DFT results

Rb2OsCl4Br2 [I4/mmm, No. 139], (101) surface plane, 11.6-Å-thick slab by mTASK => E_vac − E_VBM 5.03 eV
NaNi2In2 [P-1, No. 2] by PET-OMat-S (machine-learned potential) => bulk modulus 51 GPa
Sc3Pt4In [R-3m, No. 166], (10-10) surface plane, 5.3-Å-thick slab by HSE12s => calculated electronic band gap 0.00 eV
Mg2Hg6SeSTe6 [Pm] by SG4 => E_form -0.33 eV/atom
InSbSe3 [Pnma, No. 62], (100) surface plane, 5.0-Å-thick slab by DFT-PBEsol => calculated minimum direct energy gap 0.515 eV; vs experiment: bulk InSbSe3 (Pnma): band gap = 0.92 eV (optical measurement)
Mg4RhCu3 [P4/mmm, No. 123], neutral interstitial H atom, supercell size: 32 atoms, reference: pure elements by WC (remark: doubtful: it includes the strain energy of another functional's geometry) => E_f -0.28 eV
montebrasite (LiHAlPO5), neutral Al vacancy defect (site 1 of 2), supercell size: 36 atoms, reference: pure elements by DFT-HSE06 (remark: doubtful: it includes the strain energy of another functional's geometry) => E_f 14.33 eV
HfTiV2Se8, neutral Hf-on-V antisite in a sheet, 36-atom cell by DFT-HSE06 (remark: doubtful) => spin polarization ratio near the Fermi energy 40.80 %, cell spin magnetic moment 6.964 Bohr magnetons, maximum site-projected spin moment 1.618 Bohr magnetons